DFT results

## WPCl [P-6m2]
rev-vdW-DF2 results
a-axis length: 3.030 Å
lattice parameter c: 13.19 Å
ρ_calc: 7.926 g/cm^3
average nearest-neighbor distance ⟨dNN⟩: 2.514 Å

## Rb2TlVO4 [P2_1/m, No. 11]
PBE+U results
formation enthalpy: -2.1 eV/atom

## AlB2-type zirconium diboride, -3.6% (0001) biaxial strain, out-of-plane dimension fixed
rSCAN results
calculated bandgap: 0.0 eV

## Al2SiO5 [Pnma], on the lattice of Ga2SiO5
HSE06@PBE results
calculated bandgap: 6.1 eV
experimental value: unstrained Al2SiO5 (Pnma): band gap = 9.1 eV (single crystal, XPS valence edge plus core-level electron energy loss onset)

## Pb2SnTiO6 [P4mm], -1.2% uniaxial strain along [110]
PET-MAD-S 1.6 (machine-learned potential) results
E_strain: 1.176 meV atom⁻¹
axial stress under uniaxial loading (tensile positive): -2.342 GPa

## 4H-silicon carbide, +3% (0001) biaxial strain, out-of-plane dimension fixed
PBE+D3 results
conduction-band effective mass: 0.33 m0
experimental value: unstrained SiC (4H, P63mc): electron mass = 0.36 m_e (conductivity)

## PdAuAgIn [F-43m, No. 216]
MACE-MPA-0 (machine-learned potential) results
elastic tensor component C11: 95.02 GPa
elastic tensor component C12: 109.1 GPa
elastic tensor component C44: 48.92 GPa

## ordered ZnS0.6Se0.4 [R3m, No. 160], +2.4% [1-100] uniaxial strain, lateral dimensions fixed
Stillinger-Weber (force field) results
E_strain: 4.621 meV atom⁻¹
axial stress under uniaxial loading (tensile positive): 2.921 GPa

## ordered Sc0.5Al0.5N [P4/mmm, No. 123]
DFT (PBEsol) results
volume per atom: 10 Å3/atom

## SnSi2Ge3 [I-4m2, No. 119], (001) in-plane biaxial strain of +1.5%
GFN1-xTB (tight binding) results
volume per atom: 25 Å3/atom

## NbPtSe4 [P2/m, No. 10]
vdW-DF-cx results
calculated bandgap: 0.0 eV

## MgGePBi [R3m], at 8 GPa
DFT (PBE) results
volume per atom: 23 Å3/atom

## T′-La2PdO4 [I4/mmm, No. 139], pressurized to 2 GPa
LAK results
remark: doubtful
density of states within about 0.2 eV of the Fermi energy: 0.216 states/eV per atom

## HfTiS2Se2, sheet, +0.8% biaxial strain in its plane
DFT-LDA results
remark: doubtful: the gap is so narrow that the bands may be crossed or inverted
calculated bandgap: 0.1 eV

## potassium lutetium sulfide [R-3m, No. 166], (10-10) in-plane biaxial strain of -1.5%
DFT (PBEsol) results
volume per atom: 23 Å3/atom
experimental value: unstrained KLuS2 (R-3m): volume = 24.61 Å³/atom (301 K, diffraction)

## GdCo3Ge2 [P-62m, No. 189]
PBE+U results
a-axis length: 8.795 Å
lattice parameter c: 4.040 Å